Ti₃HfCN₂ (Imm2)
functional: MACE-MPA-0 (machine-learned potential)
shear modulus (VRH average): 147.0 GPa
modulus of elasticity (Hill average): 364.3 GPa
νH: 0.239
longitudinal acoustic velocity (polycrystalline average): 7.679 km/s
speed of sound (shear waves, polycrystal): 4.498 km/s
elastic Debye temperature θD: 651.8 K

CdB₂PbO₆ (R-3)
functional: SevenNet-0 (machine-learned potential)
remark: without LO-TO splitting
maximum zone-center phonon frequency (no LO-TO splitting): 1100 cm⁻¹

MgSc₂In intermetallic (Cmcm)
functional: MS0
D(E) averaged from about 0.2 eV below to about 0.2 eV above EF: 0.699 states/eV per atom

niobium boride (Nb₃B₄) (Immm), [010]–[001] shear strain: +1.5%
functional: PET-OMat-S (machine-learned potential)
remark: without LO-TO splitting
maximum zone-center phonon frequency (no LO-TO splitting): 733 cm⁻¹

HgAg₂SiS₄ (Pmn2₁)
functional: DFT-PBEsol
remark: doubtful
ε(0): 13

ZrSe2 (R-3m), -1.5% biaxial strain in the (0001) plane
functional: HSEsol
calculated minimum vertical band gap: 1.733 eV
expt.: unstrained ZrSe2 (P-3m1): smallest direct gap = 1.61 eV

zirconium tin oxide (ZrSnO₄) (I-4m2)
functional: SCAN0
calculated band-gap energy: 6.0 eV

ordered Cs₁.₅Rb₀.₅AgBi (Pm)
functional: DFT-HSE06
calculated band-gap energy: 1.2 eV

Pd₂CoAu intermetallic (P4/mmm)
functional: WC
D(E) averaged from about 0.2 eV below to about 0.2 eV above EF: 0.877 states/eV per atom
Fermi velocity averaged over the Fermi surface: 3.528 10⁵ m/s
spin polarisation near the Fermi level: -65.17 %
largest local spin magnetic moment μ_spin: 2.042 μ_B

sodium cesium niobium oxide (Na₂CsNbO₄) (I-42m), biaxially strained by -3% in the (001) plane
functional: PET-OMAD-S (machine-learned potential)
remark: without LO-TO splitting
maximum zone-center phonon frequency (no LO-TO splitting): 796 cm⁻¹

Se₂S (C2), biaxially strained by +2.4% in the (010) plane
functional: r2SCAN+rVV10
calculated band-gap energy: 1.2 eV

TaIr₂ intermetallic (Cmcm)
functional: r2SCAN+SOC
D(E) averaged from about 0.2 eV below to about 0.2 eV above EF: 0.653 states/eV per atom